Simulation summary

HISS predicts that V3Se (#121) ([001] axis strained uniaxially by +3%) has a mean atomic volume of 13.2 Å³/atom.

r²SCAN+D3(BJ) gives C7H8N4S (P21) (-2% biaxial strain in the (001) plane) a mean atomic volume of 9.7 Å³/atom. As measured, unstrained C7H8N4S (P21) has a volume of 10.49 Å³/atom (296 K, diffraction).

HSE06 hybrid DFT gives CdSc2O4 (#111) a mean atomic volume of 16.7 Å³/atom.

DFT (PBEsol) predicts that SnGe2C3Si2 (#1) (+2.4% isotropic strain within the (001) plane) has a mean atomic volume of 14.7 Å³/atom.

DFT (PBEsol) predicts that AuTaBr6 (#148) has a mean atomic volume of 27.4 Å³/atom.

DFT (PBEsol) predicts that FeCoPd6 (#123) (at p = 7.5 GPa) has a mean atomic volume of 13.4 Å³/atom.

r2SCAN meta-GGA predicts that HgRu2P (#63) has a mean atomic volume of 15.6 Å³/atom.

DFT (PBEsol) gives Zr3NiO (#63) ([100] axis strained uniaxially by -0.5%) a mean atomic volume of 15.6 Å³/atom.

WC predicts that BaLa2SnO6 (#148) has a mean atomic volume of 17.0 Å³/atom.

DFT (PBEsol) predicts that CdSb2 (#205) has a mean atomic volume of 28.0 Å³/atom.

r²SCAN+D3(BJ) predicts that Sr2TeI2 (#166) has a mean atomic volume of 42.1 Å³/atom.

HSE06 hybrid DFT gives Rh2Pt4In7Sn (Pm) a mean atomic volume of 20.7 Å³/atom.

r2SCAN meta-GGA gives Hf4ZrTi3O4 (Cm) (+1.6% biaxial strain in the (010) plane) a mean atomic volume of 14.5 Å³/atom.

r²SCAN+D3(BJ) predicts that C12H12N2Te2 (#2) (at p = 2 GPa) has a mean atomic volume of 10.0 Å³/atom. Measurements on C12H12N2Te2 (P-1) at ambient pressure find a volume of 11.63 Å³/atom (93 K, diffraction).

DFT (PBEsol) predicts that Pb2MgZnSe4 (#47) has a mean atomic volume of 24.4 Å³/atom.

PET-MAD-S 1.6 (machine-learned potential) predicts that ordered Cd0.75Hg0.25Se (#160) has a mean atomic volume of 29.1 Å³/atom.

DFT (PBEsol) predicts that SrO2 (#139) has a mean atomic volume of 13.6 Å³/atom. In the lab, it shows a volume of 13.76 Å³/atom (diffraction).

MACE-MPA-0 (machine-learned potential) gives V3Ru2 (#12) a mean atomic volume of 13.5 Å³/atom.

DFT (PBEsol) gives Fe3CoPdMn (P3m1) (at 5 GPa) a mean atomic volume of 11.5 Å³/atom.

r²SCAN+D3(BJ)+SOC gives Sr2IrPt3In4 (#115) a mean atomic volume of 22.6 Å³/atom.

MACE-MPA-0 (machine-learned potential) predicts that InB3P2Sb2 (Cmm2) (remark: doubtful: it relaxed to a cell whose proportions differ from the given one's by over 8%) has a mean atomic volume of 18.1 Å³/atom.

r2SCAN meta-GGA gives Sc3O (#182) a mean atomic volume of 18.0 Å³/atom.

r2SCAN meta-GGA gives Pb7S3SeTe3 (#160) (-4.5% isotropic strain within the (10-10) plane) a mean atomic volume of 29.4 Å³/atom.

optB88-vdW gives Ti2ScN (R-3m) a mean atomic volume of 14.9 Å³/atom.